First-principles data

Task: estimate the LDA result for D03 Fe3Ga.
Answer: largest spin moment on one atom 2.454 μB
As measured, Fe3Ga (Fm-3m) has an ordered moment of 1.7 μB (for Fe).

Task: estimate the rev-vdW-DF2 result for Ca_{La} (next to 6 La and 6 Sc) in rhombohedral La2Sc [R32] (substitution level 1/16) (remark: doubtful: it includes the strain energy of another functional's geometry).
Answer: substitution energy 0.28 eV

Q: What does r²SCAN+SOC give for an orthorhombic Pt6AuCu5(010) slab [Immm] (10.9 Å thin film)?
A: The computed band gap is 0.00 eV.

Q: What does r²SCAN give for Al_{i}^{×} in rhombohedral SrMg2Au4Al [R-3m] (simulation box of 32 atoms)?
A: The largest shift of a host atom is 0.577 Å.

Q: What does r²SCAN give for WRuNiSi3 [R3m]?
A: The energy of formation is -0.17 eV per atom.

Task: estimate the r²SCAN result for Ga_{Al} (site 4 of 6) in triclinic Co7Al12 [P-1] (substitution level 1/24).
Answer: lattice constant a 4.671 Å, lattice constant b 6.291 Å, lattice constant c 8.641 Å, mean distance from the doped site to its 5 nearest neighbours 2.457 Å and change in volume per atom 0.013 %

Q: What does r²SCAN give for RbKAg2Te2 [P-3m1]?
A: The volume is 33.1 Å³ per atom.

Task: estimate the r²SCAN+SOC result for luzonite Cu3AsS4.
Answer: density of states within about 0.4 eV of the Fermi level 0.181 states/eV per atom

Q: What does PBEsol give for a tetragonal Na3CoO2(100) slab [P42/mnm] (4.6 Å thin film)?
A: The surface energy is 0.45 J/m².

Q: What does vdW-DF-cx give for Se_{O} in η-carbide-type Ti3Cu3O (substitution level 1/4)?
A: The density of states within about 0.4 eV of the Fermi level is 0.936 states/eV per atom.

Task: estimate the HSE06 result for Sb substituting for Si in Y3Ag3Si2Ge [P31m] (1 in 6).
Answer: density of states within about 0.4 eV of the Fermi level 0.152 states/eV per atom

Task: estimate the r²SCAN result for Cd_{In} (site 1 of 7) in triclinic In7As2Sb5 [P1] (substitution level 1/14).
Answer: substitution energy 0.67 eV

Q: What does PBEsol give for tetragonal CaCu2GeSe4 [I-42m]?
A: The lowest optical phonon at the zone centre (negative if imaginary) is 24.14 cm⁻¹.

Q: What does rev-vdW-DF2 give for a tetragonal tetraberyllium boride(100) slab [P4/nmm] (5.0 Å thin film)?
A: The density of states within about 0.2 eV of the Fermi level is 0.240 states/eV per atom.

Q: What does r²SCAN give for O substituting for F in TlMnAlF6 [P312] (1 in 18)?
A: The net spin moment of the cell is 14 μB and the largest spin moment on one atom is 4.424 μB.

Task: estimate the r²SCAN+SOC result for Ag_{Ir} in tetragonal IrGa4Al [I4/mcm] (25% Ag doping) (remark: doubtful: the k-mesh, or the interpolation on it, may be too coarse).
Answer: density of states within about 0.4 eV of the Fermi level 0.317 states/eV per atom

Q: What does r²SCAN give for Hf_{Zr} in tetragonal Zr2PdAl [P4/mmm] (substitution level 1/16)?
A: The substitution energy is 0.14 eV.

Task: estimate the SevenNet-l3i5 (machine-learned potential) result for orthorhombic Cs3RbBr4F4 [Amm2].
Answer: bulk modulus 14 GPa

Task: estimate the HSE12s result for a tetragonal WV2O6(100) slab [P42/mnm] (4.6 Å thin film).
Answer: largest spin moment on one atom 1.573 μB

Task: estimate the HSE06 result for a tetragonal Ir5Pt(110) slab [P4/mmm] (5.8 Å thin film) (remark: doubtful: it includes the strain energy of another functional's geometry).
Answer: surface energy 3.11 J/m²

Q: What does r²SCAN give for monoclinic Ag8Ga2Sb [C2/m]?
A: The elastic Debye temperature is 199.6 K.

Q: What does r²SCAN give for cubic PtAg3 [Pm-3m]?
A: The reflectance at 589 nm is 62.02 %, the refractive index at 589 nm is 1.778, the extinction coefficient at 589 nm is 3.318, the refractive index at 193 nm is 1.176 and the extinction coefficient at 193 nm is 1.331.

Q: What does LDA give for a hexagonal RhSn(10-10) slab [P63/mmc] (10.1 Å thin film)?
A: The work function is 4.50 eV.

Q: What does r²SCAN+SOC give for tetragonal NbRh5Si [P4/mmm]?
A: The density of states within about 0.4 eV of the Fermi level is 0.683 states/eV per atom.